TM predicts that Cd2SSe2Zn (P3m1, no. 156) has a calculated E_g of 0.8 eV.
r2SCAN50 gives delafossite CuGaO2 a calculated E_g of 5.9 eV. When it is measured, the band gap is 2.55 eV (powder, optical absorption).
PBEsol predicts that Ge7Si (Cm) (+4.5% shear strain between [100] and [010]) has a calculated E_g of 0.0 eV.
HSE03 predicts that PbTe (P63/mmc) has a calculated E_g of 0.3 eV. Experimentally, PbTe (phase not stated) has a band gap of 0.32 eV (290 K, direct, at L point).
PBE0 gives Cl5F3Pd2 (Cm, no. 8) (-1.2% (001) biaxial strain) a calculated E_g of 2.0 eV.
HSE06 predicts that Cd2PbS3 (Imm2, no. 44) has a calculated E_g of 2.5 eV.
HISS gives Cl2O (I4_1/amd, no. 141) a calculated E_g of 3.8 eV.
HSE06+D3(BJ) gives 1T-SiTe2 (P-3m1) (-2% uniaxial strain along [11-20]) a calculated E_g of 0.0 eV.